DFT results

[DFT (r2SCAN)] wurtzite CdTe (space group P6₃mc), at 6 GPa: volume = 31.5 Å³/atom [expt.: CdTe (F-43m) at ambient pressure: volume = 34.01 Å³/atom (diffraction)]
[DFT (PBE)] ScGaN2 (space group P3m1), -1.5% biaxial strain in the (0001) plane: volume = 13.0 Å³/atom
[PET-OMAD-S (machine-learned potential)] Rh-Pt compound Rh₃Pt (space group P6̄m2): volume = 13.9 Å³/atom
[PET-OMAD-S (machine-learned potential)] CaCu5-type SrCu5 (space group P6/mmm): volume = 15.3 Å³/atom [expt.: volume = 16.21 Å³/atom (diffraction)]
[DFT (PBE)] AlB₂N₂P (space group P3m1): volume = 9.8 Å³/atom
[DFT-LDA] rubidium yttrium sulfide RbYS₂ (space group R3̄m): volume = 25.4 Å³/atom [expt.: volume = 26.95 Å³/atom (302 K, diffraction)]
[MACE-MPA-0 (machine-learned potential)] cubic Laves phase SrPt₂: volume = 20.4 Å³/atom
[DFT (PBE)] ZnGeN₂ (space group R3̄m), +1.2% biaxial strain in the (0001) plane: volume = 10.2 Å³/atom [expt.: unstrained ZnGeN2 (Pna21): volume = 11.40 Å³/atom (diffraction)]
[PW91] Pt-Al compound Pt₂Al₃ (space group P3̄m1), -1.5% biaxial strain in the (0001) plane: volume = 16.1 Å³/atom
[DFT (PBE)] AlB2-type LuB2 (space group P6/mmm): volume = 11.2 Å³/atom [expt.: volume = 11.26 Å³/atom (diffraction)]
[DFT (r2SCAN)] titanium tungsten carbide TiWC (space group R3m): volume = 12.6 Å³/atom
[DFT (PBEsol)] β-Sn (space group I41/amd), -0.8% biaxial strain in the (001) plane: volume = 26.6 Å³/atom [expt.: unstrained Sn (I41/amd): volume = 27.06 Å³/atom (298 K, diffraction)]
[DFT (PBEsol)] rock-salt HfB (space group Fm3̄m): volume = 13.7 Å³/atom
[DFT (PBEsol)] Pd2CuAu (space group P3m1): volume = 14.5 Å³/atom
[DFT (PBEsol)] PdNiSi4 (space group P4/mmm): volume = 14.4 Å³/atom
[MACE-MPA-0 (machine-learned potential)] ruthenium zirconium nitride RuZr₃N₄ (space group I4/mmm): volume = 11.6 Å³/atom
[DFT (PBEsol)] Ru-Pt compound Ru₂Pt (space group P3̄m1): volume = 13.9 Å³/atom
[DFT (PBEsol)] half-Heusler TiNiSn: volume = 16.9 Å³/atom [expt.: volume = 17.44 Å³/atom (diffraction)]
[GFN1-xTB (tight binding)] Al₂PAs (space group P4̄m2): volume = 21.5 Å³/atom
[DFT (PBE)] rock-salt LiF: volume = 8.5 Å³/atom [expt.: volume = 8.17 Å³/atom (diffraction)]
[DFT (r2SCAN)] Ti₂CSn MAX phase, +2% uniaxial strain along [0001]: volume = 15.1 Å³/atom
[DFT (r2SCAN)] alpha-MoB2 (space group P6/mmm): volume = 8.7 Å³/atom [expt.: volume = 8.27 Å³/atom (diffraction)]
[PET-OMat-S (machine-learned potential)] calcium magnesium antimonide CaMg₂Sb₂ (space group P3̄m1), -1% biaxial strain in the (0001) plane: volume = 28.5 Å³/atom [expt.: unstrained CaMg2Sb2 (P-3m1): volume = 28.51 Å³/atom (diffraction)]
[DFT-LDA] half-Heusler TiNiGe: volume = 14.2 Å³/atom